DFT results

PBEsol run on TaNb2Mo2Si10 (Fmmm, orthorhombic), neutral molybdenum vacancy (VMo), simulation box of 45 atoms finished: density of states within about 0.4 eV of the Fermi energy = 0.364 states/eV per atom
PBEsol run on CaCd3Zn2N2As2 (Pm, monoclinic) finished: density of states within about 0.4 eV of the Fermi energy = 0.145 states/eV per atom
r2SCAN run on CaNi2Zn3 (P6/mmm, hexagonal), copper at the nickel position (CuNi), 1 out of 12 finished: density of states within about 0.4 eV of the Fermi energy = 0.447 states/eV per atom
r2SCAN run on Al2NAs (P3m1), Si substituting for N, 1 in 9 finished: density of states within about 0.4 eV of the Fermi energy = 0.111 states/eV per atom
r2SCAN run on U4B3C5 (Pmm2, orthorhombic) finished: density of states within about 0.4 eV of the Fermi energy = 1.115 states/eV per atom
HSE12 run on Mn2FePdNi8 (Amm2, orthorhombic) (remark: doubtful: the cells may be in different spin or electronic states, so their differences needn't come from the stated change) finished: density of states within about 0.4 eV of the Fermi energy = 0.227 states/eV per atom, spin polarization near E_F = -20.14 %, maximum local spin moment = 4.088 Bohr magnetons
PBEsol run on TiCo (Cmcm, orthorhombic) finished: density of states within about 0.4 eV of the Fermi energy = 0.703 states/eV per atom, Voigt–Reuss–Hill shear modulus = 66.75 GPa, VRH-averaged elastic modulus E = 179.5 GPa, ν_H = 0.344, v_L (polycrystal) = 6.371 km s⁻¹, isotropic aggregate V_S = 3.105 km s⁻¹ [experiment: TiCo (Pm-3m): shear modulus 54 GPa, Young's modulus 143 GPa]
SOGGA run on Sr2Pt4Ga3As (C222, orthorhombic) (remark: doubtful: the cells may differ in a second way, such as a distortion that only some of them made, so their differences needn't come from the stated change) finished: density of states within about 0.4 eV of the Fermi energy = 0.405 states/eV per atom
PBEsol run on ordered Sn0.25Si0.75 (P3m1, trigonal) finished: density of states within about 0.4 eV of the Fermi energy = 0.111 states/eV per atom
HSE06 run on Fe2AlB2 (Cmmm), Zn substituting for Al, 20% Zn finished: density of states within about 0.4 eV of the Fermi energy = 0.182 states/eV per atom, spin polarization near E_F = -15.12 %, cell spin magnetic moment = 16.51 Bohr magnetons, maximum local spin moment = 1.892 Bohr magnetons
r2SCAN run on MnIr5 (P2/m, monoclinic) finished: density of states within about 0.4 eV of the Fermi energy = 0.835 states/eV per atom, spin polarization near E_F = 22.34 %, maximum local spin moment = 3.399 Bohr magnetons
AM05 run on CaCrMnP2 (I-4m2, tetragonal), sodium at the calcium position (NaCa), 1 out of 5 finished: density of states within about 0.4 eV of the Fermi energy = 0.719 states/eV per atom, spin polarization near E_F = -0.84 %, cell spin magnetic moment = 14.24 Bohr magnetons, maximum local spin moment = 1.582 Bohr magnetons
OFR2 run on YAu4 (C2/m, monoclinic) finished: density of states within about 0.4 eV of the Fermi energy = 0.279 states/eV per atom
PBEsol run on YIrZn (Cmcm, orthorhombic), neutral iridium vacancy (VIr), simulation box of 36 atoms finished: density of states within about 0.4 eV of the Fermi energy = 0.509 states/eV per atom
r2SCAN run on Nb7Mo (P4/mmm), neutral Nb vacancy (site 1 of 4), 32-atom cell finished: density of states within about 0.4 eV of the Fermi energy = 1.177 states/eV per atom
r²SCAN+SOC run on ordered Ge0.5Si5.5C (Cm, monoclinic), nitrogen at the carbon position (NC) (site 1 of 2), 1 out of 6 finished: density of states within about 0.4 eV of the Fermi energy = 0.069 states/eV per atom
HSE06 run on TaVMn (Imma, orthorhombic) (remark: doubtful: the cells may be in different spin or electronic states, so their differences needn't come from the stated change) finished: density of states within about 0.4 eV of the Fermi energy = 0.475 states/eV per atom
r²SCAN+SOC run on Y6In2N (Fm-3m, cubic), thallium at the indium position (TlIn), 1 out of 8 (remark: doubtful) finished: density of states within about 0.4 eV of the Fermi energy = 0.745 states/eV per atom
PBEsol run on Co7Ge3Si (P3m1, trigonal), antimony at the germanium position (SbGe) (8-fold site), x_Sb = 8.33% finished: density of states within about 0.4 eV of the Fermi energy = 1.157 states/eV per atom, spin polarization near E_F = -23.88 %, cell spin magnetic moment = 9.794 Bohr magnetons, maximum local spin moment = 1.017 Bohr magnetons
PBEsol run on Ta5Mo (P4/mmm, tetragonal), neutral tantalum vacancy (VTa) (site 1 of 3), simulation box of 24 atoms finished: density of states within about 0.4 eV of the Fermi energy = 1.125 states/eV per atom
r2SCAN run on Sc3AgIn2 (P4/mmm, tetragonal) finished: density of states within about 0.4 eV of the Fermi energy = 0.766 states/eV per atom
r²SCAN-L run on PdAu4Al (Amm2), Ag substituting for Pd, 1 in 6 finished: density of states within about 0.4 eV of the Fermi energy = 0.333 states/eV per atom
TM run on platinum (P6_3/mmc, hexagonal), (10-11) facet, 8.6 Å thick film finished: density of states within about 0.4 eV of the Fermi energy = 1.322 states/eV per atom
r2SCAN run on LuPt2Si2 (P4/nmm, tetragonal), hafnium at the lutetium position (HfLu), 1 out of 8 finished: density of states within about 0.4 eV of the Fermi energy = 0.411 states/eV per atom